Calculated properties

Sr2RuGa in R3m, neutral Ga-on-Ru antisite, 28-atom cell, from the pure elements / MACE-MPA-0 (machine-learned potential) / formation energy -0.6 eV
Hf6In2N in Fm-3m, neutral In-site vacancy, simulation box of 36 atoms / PBEsol / density of states within about 0.4 eV of the Fermi level 0.859 states/eV per atom
Hf3Zn2 in P4/mmm / WC / density of states within about 0.2 eV of the Fermi level 0.606 states/eV per atom
HfZrCN in I-4m2, neutral Hf-site vacancy (next to 4 C and 2 N), simulation box of 32 atoms / LDA / density of states within about 0.4 eV of the Fermi level 0.249 states/eV per atom
Ta4Al3 in P6/mmm, neutral Ta vacancy (15-fold site), 28-atom cell / PBEsol / density of states within about 0.4 eV of the Fermi level 0.697 states/eV per atom
IrRh in Pmmn / MS0 / calculated band gap 0.0 eV
Ti2W in I4/mmm / r²SCAN+SOC / formation energy 0.1 eV per atom
Mo5Se8Te2 in Cm / r²SCAN+D3(BJ) / lattice constant a 13.47 Å / lattice constant b 3.351 Å / lattice constant c 15.10 Å / density 7.012 g/cm³ / mean distance to the nearest neighbour 2.547 Å / β of the conventional cell 108.2 °
AgAt (110) in F-43m, 9.4-Å-thick slab / r²SCAN / calculated band gap 1.7 eV
TiMo in Pmmn, (100) surface, 6.6 Å film / PBEsol / density of states within about 0.2 eV of the Fermi level 1.475 states/eV per atom
anti-CdI2-type Ti2O, N replacing O, 1/9 substitution / r²SCAN+rVV10 / substitution energy 1.5 eV
AgCrTe2 (11-20) in R-3m, 3.9-Å-thick slab / r²SCAN+SOC / work function 5.2 eV
infinite-layer SrCuO2 in P4/mmm, vanadium replacing Sr, 1/8 substitution / PBEsol (remark: doubtful) / substitution energy 2.2 eV
BaNiSb (001) in P213, 13.6-Å-thick slab / r²SCAN / mean distance to the nearest neighbour 2.644 Å / distance between the film's outermost nuclei 12.10 Å / shortest distance between two atoms 2.390 Å
ordered Sr0.5Ca0.5N2 in C2 / PBEsol / bulk modulus 70 GPa
Sr2CdAs2 in Cmc21, neutral Cd vacancy, 30-atom cell, from the pure elements / PET-OMat-S+D3(BJ) (machine-learned potential) / formation energy 2.2 eV
FePt in C2/m / PBEsol+SOC / density of states within about 0.2 eV of the Fermi level 0.847 states/eV per atom / largest spin moment on one atom 2.814 μB / largest orbital moment on one atom, in size 0.059 μB; vs measured: FePt (P4/mmm): ordered moment 2.8 μB (for Fe)
Ru2PN3 in Pm / PBEsol / calculated band gap 0.0 eV
ordered Mg0.2Cd0.4Hg0.4Te in F222, Bi replacing Te (next to 4 Hg), 1/15 substitution / LDA (remark: doubtful: it includes the strain energy of another functional's geometry) / substitution energy 1.2 eV
AgBrCl in P21/m, two-dimensional structure, 1 layer thick / HSE06+D3(BJ) (remark: doubtful: it includes the strain energy of another functional's geometry) / formation energy -0.2 eV per atom
β-HgS in F-43m, Zr replacing Hg, 12.5% Zr doping / HSE06 (remark: doubtful: a missing or small moment may come from starting with too little spin, or none) / net spin moment of the cell 0.000 μB / largest spin moment on one atom 0.000 μB
MoRuIr6Co4 in P-1 / PBEsol+SOC / density of states within about 0.4 eV of the Fermi level 1.156 states/eV per atom / largest spin moment on one atom 0.850 μB / largest orbital moment on one atom, in size 0.033 μB
Zr2Ir3In2 in R-3m, neutral Zr-site vacancy, simulation box of 28 atoms / PBEsol / density of states within about 0.4 eV of the Fermi level 0.428 states/eV per atom
BaAlSnH in P3m1, (11-20) surface, 9.1 Å film / PBEsol / surface energy 0.8 J/m²
In6GaBi in P4/mmm, neutral Ga self-interstitial, relative to the pure elements, supercell of 32 atoms / r²SCAN+D4 (remark: doubtful: it includes the strain energy of another functional's geometry) / formation energy 0.2 eV
GeO in Pca21, P replacing O, 1/16 substitution / r²SCAN+rVV10 / lattice constant a 5.109 Å / lattice constant b 5.194 Å / lattice constant c 4.814 Å / mean distance from the doped site to its 3 nearest neighbours 2.414 Å / change in volume per atom 1.127 %
ordered Ti5Si0.5Ge0.5 in C2/m / r²SCAN+D3(BJ)-ATM+SOC / volume 16 Å³ per atom
Sc4SeS2 in R-3m / WC / density of states within about 0.4 eV of the Fermi level 0.656 states/eV per atom
InSbS in Cm, sheet, 1 layer / r²SCAN+D3(BJ) / hole mass (harmonic mean over directions) 0.816 m_e
PtSO4 in Cmcm / HSE06 / calculated band gap 1.6 eV
In3Al3P5Sb in Pm, Ga substituting for In (next to 4 P), 1 in 6 / r²SCAN / lattice constant a 5.707 Å / lattice constant b 4.055 Å / lattice constant c 12.30 Å / mean distance from the doped site to its 4 nearest neighbours 2.409 Å / change in volume per atom -1.956 %
Ta4Al5 in I4/mmm / r²SCAN / formation energy -0.3 eV per atom